Sr2Ge3Al (P-6m2) / MACE-MPA-0 (machine-learned potential) / volume 26.2 Å^3/atom
Ta3Se2 (I4/mmm) / vdW-DF3-opt1 / volume 19.0 Å^3/atom
ordered Ge0.1Sn0.9 (R3m) / PBEsol / volume 33.7 Å^3/atom
LaZrCo2Pb2 (P-3m1) / MACE-MPA-0 (machine-learned potential) / volume 22.6 Å^3/atom
Ti4C2SbP (P-6m2) / SCAN / volume 13.7 Å^3/atom
ordered Cs0.5Na0.5I (P4/nmm) / r²SCAN+D4 / volume 47.2 Å^3/atom
LuScTiCo3 (C2/m) / r²SCAN (remark: doubtful) / volume 15.4 Å^3/atom
ZnCd2STe2 (C222) / r²SCAN / volume 26.5 Å^3/atom
SrAu (R-3m) / PET-MAD-S 1.6 (machine-learned potential) / volume 36.6 Å^3/atom [expt.: SrAu (P21/m): volume 29.10 Å³/atom (diffraction)]
KNaTeBr6 (P312) / r²SCAN+D3(BJ)-ATM / volume 35.3 Å^3/atom
AlBiSe (P2_1/m) / HSE06+D3(BJ) / volume 27.5 Å^3/atom
BeHgZnTe3 (Imm2) / revPBE0 / volume 29.1 Å^3/atom